Calculated properties

[HSE06] Cu3Nb2O8 (P-1), (001) surface, 11.5 Å film (remark: not the ground state): calculated band gap = 3.01 eV; vs observed: Cu3Nb2O8 (P-1): band gap 2.5 eV (film, 145 nm, 295 K, UV-vis absorption edge)
[HSE06] Zr3Mn3Ge2Si, thin film exposing the (10-10) face, ~11 Å thick, indexed on the ordered crystal's axes, outermost Ge replaced by Pb: calculated band gap = 0.00 eV
[r2SCAN+D4] B4CO4 (I-4), (110) surface plane, thickness t = 12.1 Å: calculated band gap = 4.77 eV
[HSE12s] aluminum antimonide (P42/mnm): calculated band gap = 1.28 eV; vs observed: AlSb (zincblende, F-43m): band gap 1.63 eV